Calculated properties

We ran r2SCAN on Rb6CdP in #156 and found that its intrinsic (phonon-limited) resistivity along the easy transport direction at 300 K is 5.48 micro-ohm cm, its maximum-to-minimum directional resistivity ratio is 16.80, its r2SCAN electron-phonon resistivity at 77 K in the Ziman approximation is 1.82 micro-ohm cm, its r2SCAN phonon-limited TCR at 300 K is 0.34 % per K, its electron transport lifetime τ_tr at 300 K (Drude model, r2SCAN) is 68.2 fs and its plasma energy ħω_p (r2SCAN) is 3.00 eV.
When Ta2NiH in #12 is calculated with r2SCAN, the ΔE_f is -0.26 eV atom⁻¹.
When Sr2Pd3Ge4 in #63 is calculated with a learned potential, quasi-harmonic to first order, on a structure that the potential relaxed and DFT didn't, the mean linear thermal expansivity at 300 K calculated with a machine-learned force field (MLFF) is 14.2 ppm/°C, the Grüneisen γ (300 K, ML potential) is 1.81, the α_V K_T (300 K, ML potential) is 3.57 MPa/K, the lattice thermal expansion coefficient (1/a)(da/dT) at 300 K with an ML potential is 22.5 ppm/°C, the coefficient of thermal expansion in the b direction at 300 K calculated with a machine learning interatomic potential is -2.4 ppm/°C and the axial thermal expansivity (1/c)(dc/dT) at 300 K from an ML potential is 22.6 ppm/°C.
We ran Boltzmann equation in r²SCAN on KGaSnO4 in #59 (temperature: 300) and found that its orientation-averaged phonon thermal conductivity at 300 K from r²SCAN Boltzmann transport calculations is 4.67 W m⁻¹ K⁻¹, its lattice thermal conductivity along the least conductive direction at 300 K (r2SCAN) is 1.85 W m⁻¹ K⁻¹, its lattice thermal conductivity anisotropy κ_max/κ_min at 300 K (r2SCAN) is 3.4, its mean phonon Γ/ω (r2SCAN, 300 K) is 2.5 % and its r2SCAN BTE coherent share of κ_lat at 300 K is 8 %.
When Ba3Hg2O5 in P-3m1 is calculated with r²SCAN+rVV10, the low-frequency dielectric constant is 11.9.
When BaZnGe in #194 is calculated with r2SCAN, the volume per atom is 27.6 A^3/atom. Experiment gives BaZnGe (P63/mmc) a volume of 27.68 Å³/atom (diffraction).
We ran HSE06 on NaBa2IO6 in Fm-3m and found that its calculated E_g is 4.45 eV.
When Ga13Sb10H3Te3 in #8 is calculated with r²SCAN+D4, the volume per atom is 27.3 A^3/atom.
We ran self-consistent phonons (a learned potential corrected by r²SCAN, on DFT's structure as the potential relaxed it when warm) on BaAgH3 in #221 (temperature: 100) and found that its temperature above which the structure is dynamically stable by SCPH with a machine-learning potential corrected to r2SCAN is 0.0 K.
When NaBaInAs2 in #36 is calculated with HSE06, the volume per atom is 27.9 A^3/atom.
We ran r²SCAN+rVV10 on NaOsAlH6 in #149 and found that its ΔE_f is -0.25 eV atom⁻¹.
We ran r2SCAN on MgAs2O6 in #162 and found that its low-frequency dielectric constant is 9.9.